First-principles data

Calculations on zinc-blende gallium(III) phosphide (F-43m) (+3% shear strain between [110] and [001]) with PBEsol+D3(BJ) (remark: without LO-TO splitting) yield a top optical phonon of 380 cm⁻¹. Experiment gives unstrained GaP (zinc blende, F-43m) a highest zone-centre phonon of 367 cm⁻¹ (Raman spectroscopy).